Task: estimate the hybrid DFT (HSE06) result for SrFeCr2O8 (P-3m1) (+2% uniaxial strain along [11-20]).
Answer: calculated band gap 0.00 eV

Q: What does optB86b-vdW give for L12 Cu3Pd?
A: The volume is 12.5 Å³ per atom.
Experimentally, it has a volume of 12.56 Å³/atom (diffraction).

Task: estimate the PET-OMat-S (machine-learned potential) result for MgPb3S4 (C2/m, #12) (+2% biaxial strain in the (001) plane, other dimensions held).
Answer: energy relative to the unstrained cell 6.835 meV/atom and mean in-plane stress, positive in tension 2.098 GPa

Q: What does CHGNet 0.3.0+D3(BJ) (machine-learned potential) give for γ-N?
A: The volume is 20.1 Å³ per atom.

Task: estimate the optB88-vdW result for Cu2MgSnTe4 (Amm2, #38).
Answer: calculated band gap 0.00 eV

Task: estimate the DFT (r2SCAN) result for BeO (P42/mnm).
Answer: volume 7.1 Å³ per atom
When it is measured, the volume is 6.97 Å³/atom (diffraction).

Task: estimate the MACE-MPA-0 (machine-learned potential) result for Ge2IrLiO6 (R3, #146).
Answer: shear modulus (Hill average) 53.98 GPa, Young's modulus (Hill average) 142.8 GPa, elastic constant C11 243.0 GPa, elastic constant C12 102.3 GPa, elastic constant C13 83.97 GPa and elastic constant C33 194.7 GPa

Task: estimate the PET-OMat-S (machine-learned potential) result for Co2NiSn2 (Pmma, #51).
Answer: lowest optical phonon at the zone centre (negative if imaginary) 85.85 cm⁻¹

Q: What does rVV10 give for C6H4ClNO (P2_1, #4) (at 1.5 GPa)?
A: The volume is 10.1 Å³ per atom.

Task: estimate the r²SCAN+rVV10 result for Nb6Ta (I4/mmm, #139).
Answer: calculated band gap 0.00 eV

Task: estimate the HSE06+D3(BJ) result for HfS8W2 (P-3m1, #164).
Answer: calculated band gap 1.42 eV

Q: What does hybrid DFT (HSE06) give for AgCNO (Cmcm, #63)?
A: The calculated band gap is 3.20 eV.
Experiment gives it an optical gap of 4.0 eV (optical).

Task: estimate the DFT (LDA) result for NaTlAu2I4 (I222).
Answer: formation energy -0.70 eV per atom

Task: estimate the vdW-DF-cx result for Heusler NbCo2Al (Fm-3m) (-1.5% uniaxial strain along [001]).
Answer: net magnetic moment 0.50 μB per atom
Measurements on unstrained NbCo2Al (L2_1, Fm-3m) find a saturation moment per atom of 0.338 μB.

Q: What does r²SCAN+D3(BJ) give for TiSn2S2Te2Se2 (C2/m) (-2% biaxial strain in the (100) plane)?
A: The volume is 26.1 Å³ per atom.

Q: What does hybrid DFT (HSE06) give for Al4Ca2Ga3Li (P-4m2, #115) (on the lattice of Ca2CuGa3Al4)?
A: The bulk modulus is 64 GPa.